When a neutral Li interstitial in Ge2Si3 in Cm (30-atom cell, Si-rich) is calculated with DFT (PBEsol), the formation energy is 0.2 eV.
In the lab, Ni2SbTe2 (P63/mmc) shows a volume of 20.75 Å³/atom (diffraction). When Ni2SbTe2 in P63/mmc is calculated with DFT (LDA), the volume is 20 Å³/atom.
We ran DFT (PBE) on NbMoN2(11-20) surface in P63/mmc (4.4 Å film) and found that its theoretical band gap is 0.0 eV.
We ran DFT (PBE) on SnGeTe2(010) surface in Cm (12.9 Å film) and found that its electron affinity is 4.0 eV.
We ran PET-OMat-S (machine-learned potential) on MnCo2(0001) surface in P-3m1 (11.9 Å film) and found that its surface energy is 2.2 J/m2.
We ran PBE+D3(BJ) on a neutral Hf interstitial in Hf2SSe2Te in P3m1 (under +1.2% of biaxial strain in the (0001) plane (on the ordered crystal's own axes), 24-atom cell) and found that its largest shift of a host atom is 2.654 Å.
When a free-standing 2D crystal of CdMnCl4 in P2/m (2 layers) is calculated with hybrid DFT (HSE06), the ionization potential is 7.9 eV.
When Pt2GeSi in Pmc21 is calculated with PET-OMat-S (machine-learned potential), the volume is 16 Å³/atom.
When Ag incorporated on the Pd sublattice in PdPtTe2 in Pmmm (12.5% Ag) is calculated with DFT (PBEsol), the density of states within about 0.4 eV of the Fermi level is 0.244 states/eV per atom.
We ran DFT (PBE) on Ga3N2As in I-4m2 and found that its lattice constant a is 3.510 Å, its lattice constant c is 14.76 Å, its density is 5.700 g/cm³, its mean distance to the nearest neighbour is 2.095 Å and its shortest distance between two atoms is 2.030 Å.
When ZrTa3C4 in P21/m is calculated with DFT (PBE), the shortest distance between two atoms is 2.220 Å.
When MgSnO2 in Cm is calculated with r2SCAN+D3(BJ), the lattice constant a is 11.65 Å, the lattice constant b is 7.947 Å and the lattice constant c is 5.899 Å.
We ran MACE-MPA-0 (machine-learned potential) on InAlPAs(11-20) surface in P3m1 (8.1 Å film) and found that its surface energy is 0.4 J/m2.
We ran DFT (r2SCAN) on a neutral H interstitial in bcc Ta (32-atom cell) and found that its largest shift of a host atom is 0.064 Å.
We ran WC on SrCuSb(11-20) surface in P63/mmc (8.9 Å film) and found that its electron affinity is 2.5 eV.
When undoped LiMgP (cubic MgAgAs type (C1b, half-Heusler), F-43m) is measured, the band gap is 2.3 eV (powder, 300 K, UV-Vis diffuse reflectance). When As incorporated on the P sublattice in half-Heusler LiMgP (1 in 16) is calculated with HSE06@PBE, the theoretical widest gap near the Fermi level is 2.156 eV and the theoretical gap between filled and empty levels is 2.156 eV.
We ran DFT (PBE) on the (110) surface of W2Mo in Cmme (5.1 Å film) and found that its density of states within about 0.2 eV of the Fermi level is 1.029 states/eV per atom.
We ran DFT (PBEsol) on ZrTi4N5(001) surface in I4/m (4.3 Å film) and found that its surface energy is 1.5 J/m2.
We ran rev-vdW-DF2 on GaAlNAs(11-20) surface in P3m1 (3.6 Å film) and found that its surface energy is 0.3 J/m2.
We ran DFT (r2SCAN) on Hf incorporated on the Ti sublattice (site 3 of 3) in Ti3VAl2C2 in P3m1 (1 in 12) and found that its lattice constant a is 3.019 Å, its lattice constant c is 13.64 Å, its mean distance from the doped site to its 3 nearest neighbours is 2.203 Å and its change in volume per atom is 1.304 %.
When the (100) surface of In2AlP2Sb in I4mm (5.6 Å film) is calculated with DFT (r2SCAN), the surface energy is 0.6 J/m2.
We ran DFT (PBEsol) on a neutral Li monovacancy (13-fold site) in Li2Si in R-3m (24-atom cell) and found that its density of states within about 0.4 eV of the Fermi level is 0.190 states/eV per atom.
When Ba2CoCuO6 in P-3m1 is calculated with DFT (PBEsol), the largest spin moment on one atom is 0.735 μB.
We ran LAK on Ti4Nb2C3N3 in Pm and found that its density of states within about 0.4 eV of the Fermi level is 0.317 states/eV per atom.